{"compound": "CdHg4Te5", "space_group": "I-4m2", "method": "DFT-PBEsol", "remark": "without LO-TO splitting", "highest zone-center phonon frequency [cm⁻¹]": 147, "experimental value": "Hg0.8Cd0.2Te (alloy, F-43m): highest zone-centre phonon = 152 cm⁻¹ (film, 300 K, far-infrared reflectivity)"}